Simulation summary

According to HSE06, rhombohedral ordered Mg0.75Hg0.25S0.5Se0.5 [#160] has a theoretical E_gap of 2.15 eV.

According to PET-OMat-S (machine-learned potential), Cr5PtPdNi3 [Amm2] has a bulk modulus of 218 GPa.

According to GW (G0W0 from r²SCAN), monoclinic ordered AlGeTe0.75S0.25 [#6] has a theoretical E_gap of 1.52 eV.

At the PBEsol level, tetragonal ordered Cd0.25Zn0.75O [#115] (-2.25% biaxial (001) strain at constant perpendicular cell length) shows a reflectivity at 589 nm of 13.96 %, an index of refraction at 589 nm of 2.051, a k at 589 nm of 0.476, an index of refraction at 193 nm of 2.035 and a k at 193 nm of 0.538.

At the r2SCAN level, orthorhombic InFe2Y2 [#65] ((010) biaxial strain, ε = +0.8%) shows a volume of 20.9 Å^3/atom.

According to PBEsol, cubic AgPd2Mg [#216] has an E_form of -0.35 eV per atom.

At the r2SCAN level, monoclinic ordered ScTa0.75Nb0.25O4 [#5] shows a volume of 11.7 Å^3/atom.

According to WC, orthorhombic ordered CuScSe1.75S0.25 [#44] has a direction-averaged hole mass mh (harmonic mean) of 1.151 mₑ.

At the SevenNet-l3i5 (machine-learned potential) level, Ba2SnSe2S2 [P21/m] shows an E_form of -1.40 eV per atom.

At the PBEsol level, trigonal NiMnS2O8 [#164] shows a lowest Γ-point phonon frequency excluding acoustic modes (imaginary reported as negative) of 24.35 1/cm.

According to GFN1-xTB (tight binding), tetragonal ordered InAs0.75Sb0.25 [#115] has a volume of 29.7 Å^3/atom.

At the LDA+SOC level, CrO3 [Pm-3m] (remark: not the ground state) shows a near-Fermi-level density of states (DOS, window half-width ≈ 0.2 eV) of 1.697 states/eV per atom and a largest single-site spin moment (m_max) of 0.003 μB.

At the Stillinger-Weber (force field) level, trigonal ordered Hg0.5Zn0.5Se0.875Te0.125 [#156] shows a bulk modulus of 59 GPa.

According to PBEsol, trigonal W7Hf2 [#164] has a volume of 16.4 Å^3/atom.

At the HSE06+D3(BJ) level, monoclinic CBr2OS [#14] (lattice fixed to that of CCl2OS) shows a bulk modulus of 15 GPa.

At the PBEsol level, orthorhombic NiNbTa [#69] (remark: without LO-TO splitting) shows a highest optical phonon frequency at Γ of 334 1/cm.

According to PBEsol+DMFT, rhombohedral Al4Rh3 [#166] has a largest local d moment surviving at long times in the paramagnet of 0.041 μB, an instantaneous d-shell moment (maximum over sites) of 1.117 μB and a quasiparticle mass enhancement of 1.050.

At the HSE06+D3 level, monoclinic C5FeO5 [#15] shows a unit cell dimension a of 11.72 Å, a cell length b of 6.750 Å, a c-axis length of 9.303 Å, a theoretical density of 1.860 g/cm3, a mean nearest-neighbor separation of 1.202 Å and an interaxial angle β in the conventional cell of 108.1 °. When it is measured, a = 11.71, b = 6.8, c = 9.28 Å (X-ray diffraction, on the paper's own axes).

According to PBEsol, orthorhombic ordered Sr0.5Ca0.5PdO3 [#38] (uniaxial strain ε = -1.6% along [010]) (remark: doubtful) has a conduction-band effective mass of 1.12 mₑ.

At the HSE06 level, trigonal Hf7TaN4 [#156] ((0001) biaxial strain, ε = +0.8%) shows a theoretical E_gap of 0.00 eV.

At the N12 level, LuNi7O12 [Im-3] shows a total magnetic moment per atom of 0.08 μ_B/atom.

At the PET-MAD-S 1.6 (machine-learned potential) level, B5P2AsSb2 [R3m] shows a bulk modulus of 133 GPa.

At the r²SCAN+rVV10 level, Ti3Sn2S3Se7 [P3m1] (remark: doubtful: the gap is so narrow that the bands may be inverted) shows a conduction-band effective mass of 0.85 mₑ.

At the HSE06 level, In3AlP3As [Amm2] shows a theoretical direct gap Eg,dir of 1.477 eV.

At the r2SCAN level, orthorhombic Co3MnSc2 [#65] (remark: doubtful: it includes the strain energy of another functional's geometry) shows an E_form of -0.23 eV per atom.

According to r2SCAN, orthorhombic AlZr2La [#63] has a theoretical density of 5.484 g/cm3, a mean nearest-neighbor separation of 3.064 Å, a unit cell dimension a of 4.535 Å, a cell length b of 20.80 Å, a c-axis length of 4.472 Å and a ⟨dNN⟩ (Al site, 9-fold coordination) of 3.170 Å.

According to HSE06, tetragonal Ba9Ge4O [#87] has an E_form of -0.84 eV per atom.

At the LDA level, orthorhombic InO [#71] shows a direction-averaged hole mass mh (harmonic mean) of 0.172 mₑ.

According to PBEsol, rhombohedral AlIn6Sb7 [#160] (uniaxial strain ε = -1% along [0001]) has a volume of 33.7 Å^3/atom.

At the r²SCAN+D3(BJ) level, monoclinic ordered BiSbS0.5Te2.5 [#10] shows an E_form of -0.22 eV per atom.

According to PBEsol, rhombohedral In2AgAu2Pt [#160] (pressurized to 6 GPa) has a near-Fermi-level density of states (DOS, window half-width ≈ 0.2 eV) of 0.374 states/eV per atom.

At the r2SCAN level, tetragonal Nb4N3 (uniaxial strain ε = -0.75% along [110]) shows a volume of 11.8 Å^3/atom.